Within PET-OMat-S (machine-learned potential), Zr2NiZnAl2 (space group C2/m) is found to have a Voigt–Reuss–Hill shear modulus of 54.93 GPa and a Young's modulus E in the Hill approximation of 141.8 GPa.

ordered Mg₀.₅Cd₀.₂₅Zn₀.₂₅O (space group P1, triclinic) was studied in HSE06@PBE, where its computed widest gap in the density of states around EF equals 2.681 eV and its computed gap between the highest occupied and lowest unoccupied levels equals 2.681 eV.

A (001)-oriented film of tungsten silicide (slab thickness of about 12 Å) was studied in DFT-PBEsol, where its electron work function equals 4.52 eV.

The (0001) face of Nb₃Te₄ (space group P6₃/m, hexagonal) (film thickness 7.3 Å) was studied in DFT (r2SCAN), where its DOS within ~0.2 eV of EF equals 0.594 states/eV per atom.

The (110) face of chalcopyrite zinc tin diarsenide (space group I4̄2d, tetragonal) (film thickness 4.1 Å) was studied in DFT-PBEsol, where its electron affinity χ equals 4.27 eV.

Within DFT (LDA), 1T-titanium(IV) selenide (space group P3̄m1, trigonal) is found to have a DOS within ~0.2 eV of EF of 0.333 states/eV per atom and an average vF of 4.281 10⁵ m/s.

Within PET-MAD-S 1.6+D3(BJ) (machine-learned potential), Ga4P3As (space group Amm2) is found to have a formation energy from the elements of -0.49 eV/atom.

W₃Mo₂C₂P₃ (space group P3m1, trigonal) was studied in rev-vdW-DF2, where its DOS within ~0.4 eV of EF equals 0.379 states/eV per atom.

The (11-20) surface of PbCdSSe (space group R3m) (8.1 Å film) was studied in HSE06@PBE, where its computed energy band gap equals 2.19 eV.

Within DFT-PBE, the (110) face of C1b MnPtSb (film thickness 4.4 Å) is found to have a total magnetic moment per atom of 1.39 Bohr magnetons per atom.

The (101̄0) face of potassium aluminium molybdate (space group P3̄m1, trigonal) (film thickness 4.9 Å) was studied in DFT (r2SCAN), where its nearest-neighbor distance averaged over all atoms equals 1.801 Å, its height difference between the highest and lowest nuclei in the film equals 6.753 Å and its smallest interatomic separation equals 1.677 Å.

LiAg3 (space group P63/mmc) was studied in DFT-PBEsol, where its unit-cell edge length a equals 5.633 Å, its c equals 4.667 Å, its volumetric mass density equals 8.558 g/cm³, its nearest-neighbor distance averaged over all atoms equals 2.802 Å and its smallest interatomic separation equals 2.798 Å.

MnP-type PdSi (space group Pnma) was studied in DFT-PBE, where its atomic volume equals 15.2 Å^3/atom. When it is measured, the volume is 14.51 Å³/atom (diffraction).

ReNi₂In (space group Fm3̄m, cubic) was studied in DFT-PBE, where its total magnetic moment per atom equals 0.39 Bohr magnetons per atom.

Within DFT (r2SCAN), Zn₆Te₅Se (space group P31m, trigonal) is found to have a unit-cell edge length a of 7.374 Å and a c of 7.013 Å.

Within DFT (r2SCAN), the (010) surface of In3GaP4 (space group Cm) (4.1 Å film) is found to have a γ_surf of 0.59 J/m².

AlGa₂As₃ (space group I4̄m2, tetragonal) was studied in B3LYP, where its computed energy band gap equals 1.71 eV.

Within DFT (LDA), the (112̄0) face of Co₂PBr (space group P6̄m2, hexagonal) (film thickness 8.0 Å) is found to have a DOS within ~0.2 eV of EF of 0.727 states/eV per atom.

Within DFT (LDA), an ultrathin sheet of 2H-molybdenum(IV) telluride (space group P6₃/mmc, hexagonal) (1L) is found to have a CBM effective mass of 0.56 m0.

ordered WS₁.₅Te₀.₅ (space group Pmc2₁, orthorhombic) was studied in r2SCAN+rVV10 (remark: doubtful), where its CBM effective mass equals 0.53 m0.

The (10-10) surface of PdNi2 (space group P-3m1) (9.1 Å film) was studied in MEAM (force field), where its γ_surf equals 1.58 J/m².

Within PBE0@PBE, Al₆As₅P (space group Cm, monoclinic) is found to have a computed energy band gap of 2.73 eV.

Within DFT-PBE, Pb_{In} in wurtzite indium(III) phosphide (1/18 substitution) (remark: doubtful) is found to have a cell spin magnetic moment of 0.249 Bohr magnetons and a maximum local spin moment of 0.025 Bohr magnetons.

The (010) face of ordered In₀.₅Sc₀.₂₅Al₀.₂₅N (space group Cm, monoclinic) (film thickness 6.9 Å) was studied in DFT-PBE, where its electron affinity χ equals 3.68 eV.

Bi₂SbGaTe₆ (space group Cm, monoclinic) was studied in rev-vdW-DF2, where its average interlayer spacing equals 10.14 Å.

Within DFT (r2SCAN), Al_{Si} in ThSiS (space group I4/mmm, tetragonal) (1/10 substitution) is found to have a unit-cell edge length a of 3.912 Å, a c of 17.30 Å, an average distance from the impurity site to the 8 nearest atoms of 2.955 Å and a ΔV/V (per-atom volumes) of 0.510 %.

Within DFT-PBE, the (010) face of ordered NbW₀.₅Mo₀.₅ (space group Cmmm, orthorhombic) (film thickness 4.5 Å) is found to have a DOS within ~0.2 eV of EF of 1.081 states/eV per atom.

Within DFT-PBEsol, an ultrathin sheet of HfSn₂S₆ is found to have a CBM effective mass of 0.34 m0.

A neutral Li interstitial in alpha-PbO (space group P4/nmm) (32-atom cell) was studied in rev-vdW-DF2 (remark: doubtful: the moment doesn't fit the electron count, so bands are partly filled on this k-mesh), where its computed widest gap in the density of states around EF equals 1.107 eV and its computed gap between the highest occupied and lowest unoccupied levels equals 0.000 eV. In the lab, undoped PbO (tetragonal alpha-PbO, P4/nmm) shows a band gap of 1.9 eV (optical measurement).

A (112̄0)-oriented film of RbSrCO₃F (thickness ≈ 8 Å, Se substituted for the outermost O) was studied in DFT-PBEsol, where its nearest-neighbor distance averaged over all atoms equals 1.887 Å, its z_max − z_min of the atomic positions equals 8.829 Å and its distance from a substituted site to the nearest host atom in the film equals 1.883 Å.

V_{Ga}⁰ in YGa₂ (space group P6/mmm, hexagonal) (Ga-rich environment, 24 atoms per supercell) was studied in RPBE (remark: doubtful: it includes the strain energy of another functional's geometry), where its ΔEf equals 1.13 eV.

V_{Ge}⁰ (site 1 of 5) in ordered Si₀.₅Ge₀.₅ (space group Cm, monoclinic) (Ge-rich environment, 30 atoms per supercell) was studied in DFT-PBEsol, where its ΔEf equals 2.84 eV.